formula	space group	system	lab value	method	remark	result
NbCrC$_2$	Pmm2	-	-	MACE-MPA-0 (machine-learned potential)	-	modulus of rigidity (Hill average) 128.0 GPa; Young's modulus (Voigt–Reuss–Hill average) 339.5 GPa; Hill-averaged Poisson ratio 0.326; isotropic aggregate V$_P$ 8.430 km s⁻¹; isotropic aggregate V$_S$ 4.282 km s⁻¹; elastic Debye temperature θ$_D$ 662.2 K
SnIn$_2$SrO$_6$	R3	constrained to the CaIn$_2$SnO$_6$ lattice	-	r2SCAN	-	calculated minimum direct energy gap 2.453 eV
BeCsAs	P6$_3$/mmc	-	-	vdW-DF3-opt1	-	enthalpy of formation -0.4 eV per atom
HfSb$_2$	I4/mmm	-	HfSb2 (Pnnm): volume 24.00 Å³/atom (diffraction)	HSE06	-	mean atomic volume 23 A^3/atom
RbLiHfF6	P312	-	-	PET-MAD-S 1.6 (machine-learned potential)	-	elastic stiffness c44 14.35 GPa; Hill-averaged Poisson ratio 0.301; isotropic aggregate V$_P$ 3.325 km s⁻¹; isotropic aggregate V$_S$ 1.775 km s⁻¹; elastic Debye temperature θ$_D$ 229.7 K
ordered Mg$_{0.75}$Cd$_{0.25}$S$_{0.25}$Se$_{0.25}$Te$_{0.5}$	Cm	at a pressure of 3 GPa	-	r2SCAN	without LO-TO splitting	highest phonon wavenumber at q = 0 (without LO–TO splitting) 344 cm⁻¹
InCuGeS$_4$	I$\bar{4}$	constrained to the CuInSiS$_4$ lattice	-	LDA	-	calculated band-gap energy 1.3 eV
PbCoRuO$_6$	P312	at a pressure of 4 GPa	-	r2SCAN	-	N(E) within ~0.2 eV of E$_F$ 0.347 states/eV per atom; spin polarization around the Fermi energy -12.14 %; maximum atom-resolved spin moment 1.554 μB
Pb$_2$Ge$_3$C	Imm2	constrained to the Sn$_2$Ge$_3$C lattice	-	MS-PBEl	doubtful	N(E) within ~0.2 eV of E$_F$ 0.177 states/eV per atom
Zn$_2$ScHf	Fm$\bar{3}$m	constrained to the HfTiZn$_2$ lattice	-	PET-OMAD-S (machine-learned potential)	-	min. optical phonon freq. at Γ (imag. as negative) 168.8 cm⁻¹
HgGeF$_6$	R$\bar{3}$	-	-	LDA	-	enthalpy of formation -2.3 eV per atom
ordered Ga$_{0.75}$Al$_{0.25}$P$_{0.25}$As$_{0.75}$	R3m	-	-	PET-OMAD-S (machine-learned potential)	without LO-TO splitting	highest phonon wavenumber at q = 0 (without LO–TO splitting) 368 cm⁻¹
Hg$_2$GeTe$_4$	I$\bar{4}$	-	-	vdW-DF3-opt2	-	mean atomic volume 33 A^3/atom
Sn$_4$Ge$_3$Pb$_3$	R3m	-	-	rev-vdW-DF2	-	N(E) within ~0.4 eV of E$_F$ 0.191 states/eV per atom
ordered Sc$_{0.25}$In$_{0.25}$Al$_{0.5}$N	R$\bar{3}$m	at a pressure of 2.5 GPa	-	PBEsol	-	calculated band-gap energy 1.4 eV
BaS$_2$O$_6$	R3	-	-	rVV10	-	mean atomic volume 20 A^3/atom